{"compound": "In4ICl3", "system": "sheet", "method": "vdW-DF-cx", "remark": "doubtful", "electron affinity (EA) [eV]": 2.85}
{"compound": "WSSe", "space_group": "R3m, #160", "system": "freestanding sheet, 1 monolayer", "method": "LDA", "remark": "doubtful", "electron affinity (EA) [eV]": 3.49}
{"compound": "I-copper tungsten sulfide", "space_group": "I-42m, #121", "system": "freestanding sheet, N = 2 layers", "method": "LDA", "electron affinity (EA) [eV]": 4.37}
{"compound": "C (carbon)", "system": "Ge_C defect in a sheet, site fraction 1/32", "method": "r2SCAN", "electron affinity (EA) [eV]": 4.25}
{"compound": "In2PAs", "space_group": "P3m1, #156", "system": "(11-20) face, 10.7 Å thick layer", "method": "PBE", "electron affinity (EA) [eV]": 4.17}
{"compound": "NaCl-type calcium selenide", "system": "(001) face, 14.7 Å thick layer", "method": "r2SCAN", "electron affinity (EA) [eV]": 2.43, "lab value": "CaSe (Fm-3m): electron affinity = 2.32 eV (temperature dependence of conductivity and thermionic emission)"}
{"compound": "In2GaAs2Sb", "space_group": "Imm2, #44", "system": "(010) face, 19.6 Å thick layer", "method": "PBEsol+D3(BJ)", "electron affinity (EA) [eV]": 4.23}
{"compound": "NaHFCl", "space_group": "R3m, #160", "system": "(11-20) face, 8.1 Å thick layer", "method": "PBE0@PBE", "electron affinity (EA) [eV]": 1.66}
{"compound": "orthorhombic germanium selenide", "system": "freestanding sheet, N = 4 layers", "method": "rev-vdW-DF2", "electron affinity (EA) [eV]": 3.92, "lab value": "GeSe (Pnma): electron affinity = 4.27 eV (ionisation energy less the band gap)"}
{"compound": "BiSbSeTe2", "space_group": "R3m, #160", "system": "freestanding sheet, 1 monolayer", "method": "revPBE+D3(BJ)", "electron affinity (EA) [eV]": 4.25}
{"compound": "Zn5S3SeTe", "space_group": "Imm2, #44", "system": "(010) face, 3.9 Å thick layer", "method": "HSEsol", "electron affinity (EA) [eV]": 2.95}
{"compound": "TaVO5", "space_group": "P21/m, #11", "system": "freestanding sheet, N = 2 layers", "method": "PBE+D3(BJ)", "electron affinity (EA) [eV]": 6.75}
{"compound": "orthorhombic tridymite (silica)", "space_group": "C2221, #20", "system": "(110) face, 4.4 Å thick layer", "method": "HSE06@PBE", "electron affinity (EA) [eV]": 2.29, "lab value": "SiO2 (phase not stated): electron affinity = 0.9 eV"}
{"compound": "Cd2SeTe", "space_group": "P3m1, #156", "system": "(11-20) face, 4.5 Å thick layer", "method": "PBE", "electron affinity (EA) [eV]": 3.57}
{"compound": "Ga3AlP2As2", "space_group": "Cm", "system": "(010) surface, 4.0 Å film", "method": "MS2", "electron affinity (EA) [eV]": 3.68}
{"compound": "Rb2SnF6", "space_group": "P-3m1", "system": "(10-10) surface, 10.7 Å film", "method": "HSE06@PBE", "electron affinity (EA) [eV]": 1.66}
{"compound": "zinc-blende indium phosphide", "system": "(110) face, 8.4 Å thick layer", "method": "r2SCAN", "electron affinity (EA) [eV]": 3.84, "lab value": "electron affinity = 4.4 eV ((110) face, derived from the photoelectric threshold)"}
{"compound": "3R-gallium selenide", "system": "freestanding sheet, 1 monolayer", "method": "r²SCAN+D3(BJ)", "electron affinity (EA) [eV]": 3.50, "lab value": "GaSe (phase not stated): electron affinity = 3.35 eV"}
{"compound": "rock-salt lead selenide", "space_group": "Fm-3m, #225", "system": "(001) face, 18.5 Å thick layer", "method": "revPBE", "electron affinity (EA) [eV]": 3.39, "lab value": "PbSe (Fm-3m): electron affinity = 4.2 eV"}
{"compound": "NaAsF6 (sodium hexafluoroarsenate)", "system": "(001)-cut slab, approximately 8 Å thick, indexed in the unit cell of the ordered structure", "method": "PBEsol", "electron affinity (EA) [eV]": 4.56}
{"compound": "HfSn2S6", "space_group": "C2/m, #12", "system": "freestanding sheet, N = 2 layers", "method": "PBE", "electron affinity (EA) [eV]": 5.87}
{"compound": "Al3N2As", "system": "(100)-cut slab, thickness ≈ 10 Å, indices referred to the ordered cell, Sb substituted for the outermost As", "method": "PBE+D4", "electron affinity (EA) [eV]": 3.86}
{"compound": "Ge2TeSe", "system": "freestanding sheet", "method": "PBE", "electron affinity (EA) [eV]": 3.36}
{"compound": "CsICl2 (cesium dichloroiodide)", "space_group": "R-3m, #166", "system": "(11-20) face, 9.0 Å thick layer", "method": "HSE06@PBE", "electron affinity (EA) [eV]": 3.18}